When TiN [Pm-3m] is calculated with MACE-MPA-0 (machine-learned potential), the volume is 12 Å³ per atom. In the lab, TiN (Fm-3m) shows a volume of 9.49 Å³/atom (diffraction).

When barium iron selenide (BaFe<sub>2</sub>Se<sub>4</sub>) [I4/m, #87] ((001) plane strained biaxially by +1.5%) is calculated with DFT-PBEsol (remark: not the ground state), the volume is 23 Å³ per atom.

We ran DFT-r2SCAN on Zr<sub>2</sub>Au<sub>4</sub>Ga<sub>3</sub> intermetallic [C2/m, #12] and found that its volume is 18 Å³ per atom.

We ran r²SCAN+D3(BJ) on C<sub>32</sub>H<sub>22</sub>CuN<sub>8</sub>O<sub>4</sub>S<sub>4</sub> [P1, #1] and found that its calculated band gap is 0.6 eV.

When CAl4Cl6O [R3m] is calculated with r²SCAN+rVV10, the density is 1.877 g/cm³, the mean distance to the nearest neighbour is 1.946 Å, the lattice constant a is 12.39 Å, the lattice constant c is 6.960 Å and the mean distance from the Al site to its first shell of neighbours is 2.235 Å.

When cesium silver gold sulfide (Cs<sub>2</sub>AgAuS<sub>2</sub>) [Ama2, #40] is calculated with DFT-PBEsol, the transverse speed of sound in a polycrystal is 1.726 km/s and the elastic Debye temperature is 188.7 K.

When sodium cadmium fluoride (NaCdF<sub>3</sub>) [Pm-3m, #221] is calculated with DD-r²SCANH, the onset of strong absorption (10 per μm) is 9.902 eV, the reflectance at 589 nm is 1.776 %, the refractive index at 589 nm is 1.308, the extinction coefficient at 589 nm is 0.000, the refractive index at 193 nm is 1.359 and the extinction coefficient at 193 nm is 0.000.

When RuCu2O5 [I4mm] (-2.4% biaxial strain in the (001) plane) is calculated with rev-vdW-DF2, the lattice constant a is 5.294 Å, the density is 3.897 g/cm³, the mean distance to the nearest neighbour is 1.841 Å, the shortest distance from Cu to its first shell of neighbours is 1.896 Å, the longest distance from Cu to its first shell of neighbours is 1.897 Å and the strain normal to the (001) plane is 3.329 %.

When C<sub>4</sub>H<sub>9</sub>N<sub>7</sub> [P2<sub>1</sub>/m, #11] (at a pressure of 2 GPa) is calculated with PBEsol+D3 (remark: doubtful), the electron effective mass is 2.06 electron masses.

When 21R-SiC (sheared by +4.5% between the [1-100] and [11-20] axes) is calculated with DFT-r2SCAN, the hole mass (harmonic mean over directions) is 0.619 m_e, the energy relative to the unstrained cell is 13.53 meV/atom and the shear stress is 9.326 GPa. Measurements on unstrained SiC (phase not stated) find a hole mass of 1 m_e (mean value).

When NbSn2PtS8 [P2/m] is calculated with rev-vdW-DF2, the density of states within about 0.4 eV of the Fermi level is 0.254 states/eV per atom.

When baddeleyite-type TaNO (at a pressure of 5 GPa) is calculated with DFT-r2SCAN, the hole mass (harmonic mean over directions) is 1.255 m_e.